Computed values

BaSrAg4 (Immm), on the lattice of BaSrCu4; PET-OMat-S (machine-learned potential) (remark: without LO-TO splitting); top optical phonon 247 cm⁻¹
KGeAs (P63mc); PET-OMAD-S (machine-learned potential) (remark: without LO-TO splitting); top optical phonon 256 cm⁻¹
wurtzite BeO, -0.75% [0001] uniaxial strain; DFT-PBEsol (remark: without LO-TO splitting); top optical phonon 874 cm⁻¹ [experiment: unstrained BeO (bromellite, P63mc): highest zone-centre phonon = 1097 cm⁻¹ (Raman)]
RuAu3 (Pm-3m); BEEF-vdW (remark: without LO-TO splitting); top optical phonon 152 cm⁻¹
Cu3Au-type TiZn3; DFT-PBEsol (remark: without LO-TO splitting); top optical phonon 268 cm⁻¹
ScAlRh2 (Fm-3m); DFT-r2SCAN (remark: without LO-TO splitting); top optical phonon 301 cm⁻¹
Ca2Ga2Se5 (P-3m1); r2SCAN+D3(BJ) (remark: without LO-TO splitting); top optical phonon 337 cm⁻¹
RhPdZnAl (P4mm), external pressure of 12 GPa; MACE-MPA-0 (machine-learned potential) (remark: without LO-TO splitting); top optical phonon 339 cm⁻¹
PdAu2InSb2 (P-4m2); PET-OMat-S (machine-learned potential) (remark: without LO-TO splitting); top optical phonon 151 cm⁻¹
ordered Hf1.5Zr0.5N (Amm2); DFT-r2SCAN (remark: without LO-TO splitting); top optical phonon 557 cm⁻¹
W3Ir (Pm-3n); DFT-PBEsol (remark: without LO-TO splitting); top optical phonon 264 cm⁻¹
Pd2NiRu5 (I4/mmm); DFT-r2SCAN (remark: without LO-TO splitting); top optical phonon 230 cm⁻¹
Co2Al2PbSi (Imma); DFT-PBEsol (remark: without LO-TO splitting); top optical phonon 397 cm⁻¹
rutile GeO2 (P42/mnm), +3% shear strain between [001] and [110]; SevenNet-l3i5+D3(BJ) (machine-learned potential) (remark: without LO-TO splitting); top optical phonon 814 cm⁻¹ [experiment: unstrained GeO2 (rutile-type, P42/mnm): highest zone-centre phonon = 873 cm⁻¹ (300 K, micro-Raman spectroscopy)]
La4Ag3Zn (P4/mmm), external pressure of 4 GPa; DFT-HSE06 (remark: without LO-TO splitting); top optical phonon 134 cm⁻¹
GaBr2I (C2/m), at 4 GPa; PET-OMAD-S+D3(BJ) (machine-learned potential) (remark: without LO-TO splitting); top optical phonon 321 cm⁻¹
ordered Rb0.5K0.5Se3 (C2/m); DFT-r2SCAN (remark: without LO-TO splitting); top optical phonon 365 cm⁻¹
hcp Co, -2% [1-100] uniaxial strain; EAM (force field) (remark: without LO-TO splitting); top optical phonon 360 cm⁻¹
HgPb3Se3Te (R3m); GFN1-xTB (tight binding) (remark: without LO-TO splitting); top optical phonon 194 cm⁻¹
Pt3Au2 (P-3m1); PET-OMAD-S (machine-learned potential) (remark: without LO-TO splitting); top optical phonon 164 cm⁻¹
In2Ga3AsBi4 (Imm2); DFT-r2SCAN (remark: without LO-TO splitting); top optical phonon 206 cm⁻¹
GaSCl (P21/m); HSE06+D3 (remark: without LO-TO splitting); top optical phonon 442 cm⁻¹
SrRuTeO6 (P312); MACE-MPA-0+D3(BJ) (machine-learned potential) (remark: without LO-TO splitting); top optical phonon 600 cm⁻¹
CdIn2SiO6 (R3), +0.75% biaxial strain in the (0001) plane; DFT-r2SCAN (remark: without LO-TO splitting); top optical phonon 693 cm⁻¹